Calculated properties

[GGA-PBEsol] PtPd₉Zn₂ intermetallic [P4/mmm, tetragonal], neutral platinum-on-zinc antisite, 48 atoms per supercell: density of states within about 0.4 eV of the Fermi level = 1.161 states/eV per atom
[PBEsol+DMFT] SrRuGa [P4/nmm], (101) surface, 3.8 Å film: theoretical band gap = 0.0 eV
[GGA-PBEsol] FePt₂Au₃ intermetallic [Cm, monoclinic]: volume = 16 Å³/atom
[GGA-PBEsol] AgAl₇ intermetallic [R-3m, rhombohedral], gallium atom occupying an aluminum lattice site (site 1 of 4), 1 of 28 replaced: density of states within about 0.4 eV of the Fermi level = 0.362 states/eV per atom
[mBEEF] SrMgAgAl₂ intermetallic [Imm2, orthorhombic], neutral missing strontium atom, 25-site supercell, all Δμ = 0 relative to the elemental phases (remark: doubtful: it includes the strain energy of another functional's geometry): formation energy = 3.2 eV
[r²SCAN] Rh₂Sb (rhodium antimonide) [Pnma, orthorhombic]: lattice constant a = 5.794 Å, lattice constant b = 4.174 Å, lattice constant c = 7.973 Å, density = 11.28 g/cm³, mean distance to the nearest neighbour = 2.604 Å, shortest distance between two atoms = 2.579 Å [expt.: a = 5.736, b = 4.181, c = 7.949 Å (diffraction, on the paper's own axes)]
[WC] TiW3 [R-3m] (remark: doubtful: it includes the strain energy of another functional's geometry): formation energy = -0.1 eV/atom
[vdW-DF2] Ga₅Al₃As₂Sb₆ [Pm, monoclinic], germanium atom occupying an arsenic lattice site (next to 2 Al and 2 Ga), 1 of 4 replaced: substitution energy = 0.8 eV
[r2SCAN+SOC] ScPdGa₄ intermetallic [P2₁/m, monoclinic], zinc atom occupying a gallium lattice site (5-fold site), 1 of 16 replaced (remark: doubtful: it includes the strain energy of another functional's geometry): substitution energy = 0.1 eV
[r²SCAN] Y₈Ag₂Ga intermetallic [C2/m, monoclinic], (110) surface, 9.8 Å thick film: density of states within about 0.2 eV of the Fermi level = 1.208 states/eV per atom
[HISS] MgHg₃SeTe₃ [R3m, rhombohedral], (11-20) surface, 4.5 Å thick film: electron affinity = 3.5 eV
[HSE] InAl₄N₂P₃ [R3m, rhombohedral], (11-20) surface, 7.3 Å thick film: surface energy = 0.7 J/m2
[SevenNet-0 (machine-learned potential)] TiTaRu2 [Cmmm], Mn substituting for Ru (site 1 of 2), 1 in 12: substitution energy = 0.5 eV
[HISS] Ag₂SiSeTe₂ [Cmc2₁, orthorhombic], (010) surface, 11.1 Å thick film (remark: doubtful: it includes the strain energy of another functional's geometry): surface energy = 0.2 J/m2
[r²SCAN] SrMgCu₁₀ intermetallic [Pmmm, orthorhombic], neutral missing copper atom (site 3 of 5), 24 atoms per supercell: mean outward shift of the defect site's first shell of neighbours = -0.023 Å, largest shift of a host atom = 0.134 Å
[GGA-PBEsol] Mg3Zn2 [Immm], (100) surface, 4.4 Å film: surface energy = 0.9 J/m2
[OFR2] Ta₄Nb₄Pb intermetallic [Imm2, orthorhombic] (remark: doubtful: the cells may differ in a second way, such as a distortion that only some of them made, so their differences needn't come from the stated change): density of states within about 0.4 eV of the Fermi level = 0.929 states/eV per atom
[r²SCAN] A15 Cr3Rh [Pm-3n]: volume = 12 Å³/atom
[LDA] face-centered cubic Al, (001) surface, 12.0 Å thick film: surface energy = 1.1 J/m2 [expt.: Al (Fm-3m): mean surface energy 0.98 J/m²]
[OFR2] MoP2 [Cmc21], Pt substituting for Mo, 1 in 12: density of states within about 0.4 eV of the Fermi level = 0.239 states/eV per atom
[rMS-RPBEl] Zr₃MoRu₂Si₃ (zirconium molybdenum ruthenium silicide) [Cm, monoclinic]: density of states within about 0.4 eV of the Fermi level = 0.360 states/eV per atom
[r²SCAN] Ta₃GeN [Cmcm, orthorhombic], neutral germanium-on-nitrogen antisite, 30 atoms per supercell: density of states within about 0.4 eV of the Fermi level = 0.404 states/eV per atom
[r²SCAN] chalcopyrite ZnSnAs₂ [I-42d, tetragonal], lead atom occupying a zinc lattice site, 1 of 8 replaced (remark: doubtful): substitution energy = 2.0 eV
[r²SCAN] Ta₁₁Nb intermetallic [Cmmm, orthorhombic]: density of states within about 0.4 eV of the Fermi level = 1.268 states/eV per atom